## Be3N2 in P63/mmc, +2.4% biaxial strain in the (0001) plane, other dimensions held
DFT (r2SCAN) results
theoretical E_g^dir: 5.263 eV
experiment: Be3N2 (Ia-3): band gap 3.8 eV (film, ellipsometry)

## Ba4CdTe5 in I4/mmm, cell parameters taken from Ba4SrTe5
DD-RSH-CAM results
theoretical E_g^dir: 1.660 eV

## ordered Mg0.5Cd0.25Hg0.25Se in Pm, cell parameters taken from Mg2CdHgTe4
hybrid DFT (HSE06) results
theoretical E_g^dir: 1.416 eV

## ferroelectric LiNbO3 in R3c
DFT (LDA) results
theoretical E_g^dir: 3.599 eV
experiment: smallest direct gap 3.8 eV (single crystal, optical absorption)

## YGaOSe2 in P4/nmm, cell parameters taken from YInOSe2
hybrid DFT (HSE06) results
theoretical E_g^dir: 1.456 eV

## monoclinic ZrO2
PBEsol0 results
theoretical E_g^dir: 5.946 eV
experiment: smallest direct gap 5.3 eV (monoclinic, electron energy loss spectroscopy)

## ordered Rb0.8K0.2H in R-3m
hybrid DFT (HSE06) results
theoretical E_g^dir: 3.977 eV

## CaC2N2Se2 in C2/c, uniaxial strain ε = +3.6% along [010]
r2SCAN+D3(BJ) results
theoretical E_g^dir: 3.405 eV

## ordered Mg0.4Cd0.6S in R3m, under biaxial strain of +1.5% in the (0001) plane, other dimensions fixed
hybrid DFT (HSE06) results
theoretical E_g^dir: 2.631 eV

## AlPO4 in I-4
WC results
theoretical E_g^dir: 6.290 eV

## MgIn2SnO6 in R3, uniaxially strained by +1% along [1-100], zero transverse strain
SCAN0 results
theoretical E_g^dir: 4.492 eV

## KNa2As in Fm-3m
HSE12 results
theoretical E_g^dir: 1.494 eV
hole eff. mass (directional harmonic avg.): 0.307 m_0
modulus of rigidity (Hill average): 15.30 GPa
Hill Young's modulus E_H: 37.52 GPa
c11: 39.70 GPa
c12: 14.45 GPa

## NiAs-type BaO in P63/mmc
B3PW91 results
theoretical E_g^dir: 4.229 eV
experiment: BaO (NaCl type, Fm-3m): smallest direct gap 3.98 eV (single crystal, 2 K, direct gap at X point)

## Li2SrCaBi2 in P-3m1
hybrid DFT (HSE06) results
theoretical E_g^dir: 1.157 eV

## BaNb2O6 in C2/m, cell parameters taken from SrNb2O6
hybrid DFT (HSE06) results
theoretical E_g^dir: 5.056 eV
experiment: unstrained BaNb2O6 (C2221): band gap 3.77 eV (powder, diffuse reflectance)

## NaBa4CuC2O10 in I-42m, 12 GPa
hybrid DFT (HSE06) results
theoretical E_g^dir: 3.861 eV

## greenockite (CdS)
hybrid DFT (HSE06) results
theoretical E_g^dir: 2.216 eV
experiment: band gap 2.4 eV (bulk)

## LaCoH6 in R-3m, (0001) biaxial strain, ε = -1%
PBE0 results
theoretical E_g^dir: 4.136 eV

## NaLaHf2O6 in R3
DFT (r2SCAN) results
theoretical E_g^dir: 4.739 eV

## La3CuSnSe7 in P63, under biaxial strain of +2.4% in the (0001) plane, other dimensions fixed
optB86b-vdW results
theoretical E_g^dir: 1.431 eV

## chalcopyrite MgSiAs2
MN15-L results
theoretical E_g^dir: 1.520 eV
experiment: band gap 1.83 eV

## MgAg2TiSe4 in I-4, shear strain of +0.75% between the [110] and [001] directions
TPSSh results
theoretical E_g^dir: 2.149 eV

## CdAgCl3 in P-31m, cell parameters taken from MgAgCl3
hybrid DFT (HSE06) results
theoretical E_g^dir: 3.838 eV

## Ba3CaFe2O9 in P-3m1
HISS results
theoretical E_g^dir: 2.745 eV
highest spin magnetic moment among all atomic sites: 2.864 μ_B

## AlB7N8 in P3m1
hybrid DFT (HSE06) results
theoretical E_g^dir: 6.212 eV

## TaS2H in R3m
HSE06+D3 results
theoretical E_g^dir: 3.035 eV

## Na2YBiO4 in P2/m, 2.5 GPa
evGW0@PBEsol results
theoretical E_g^dir: 3.728 eV

## MgGaAlO4 in R3m, cell parameters taken from MgInAlO4
hybrid DFT (HSE06) results
theoretical E_g^dir: 3.923 eV

## CaSnN2 in I-42d
DD-RSH-CAM results
theoretical E_g^dir: 2.657 eV
experiment: CaSnN2 (R-3m): band gap 2.3 eV (UV-vis diffuse reflectance)

## GaAl2P2As in P3m1, +2% uniaxial strain along [11-20], other dimensions held
DFT (LDA) results
theoretical E_g^dir: 1.246 eV

## Ba2HfS2Se2 in I4/mmm, (001) biaxial strain, ε = +2.4%
SG4 results
theoretical E_g^dir: 0.563 eV

## ZnCd3SSe2Te in Cm
HSE03 results
theoretical E_g^dir: 1.167 eV